Experiment gives SrFeO3 (Pm-3m) an ordered moment of 2.96 μB (for Fe, at 2 K, by neutron diffraction, on a single crystal).
Q: What does HISS give for cubic perovskite SrFeO3 (Pm-3m)?
A: The largest spin moment on one atom is 3.756 μB.

As measured, Y2MnNiO6 (P21/c) has an ordered moment of 3.12 μB (for Mn, 10 K, neutron powder diffraction).
Q: What does r2SCAN meta-GGA give for Y₂MnNiO₆ (C2/m)?
A: The largest spin moment on one atom is 2.757 μB.

Task: estimate the BEEF-vdW result for a (110)-oriented surface of VGaO₃ (Cmcm) (thickness t = 9.0 Å) (remark: not the ground state).
Answer: largest spin moment on one atom 1.696 μB

Q: What does DFT (PBEsol) give for a (100)-oriented surface of europium hydride bromide (P4/nmm) (thickness t = 6.1 Å)?
A: The largest spin moment on one atom is 6.737 μB.

Q: What does PBEsol+D3(BJ) give for Ga₁₅SeN₁₆ (R3m)?
A: The largest spin moment on one atom is 0.193 μB.

Q: What does DFT (PBEsol) give for Sr6Hf6HO17 (I422) (remark: doubtful: the moment doesn't fit the electron count, so bands are partly filled on this k-mesh)?
A: The largest spin moment on one atom is 0.048 μB.

Q: What does r2SCAN meta-GGA give for a Fe-for-vanadium substitution (Fe_V) in B2 VRu (1 out of 16)?
A: The largest spin moment on one atom is 3.206 μB.

Q: What does r2SCAN+rVV10 give for a neutral vacant Mo site (Va_Mo) (site 4 of 4) in ordered MoS₀.₅Se₁.₅ (Pmm2) (48-atom host supercell)?
A: The largest spin moment on one atom is 0.315 μB.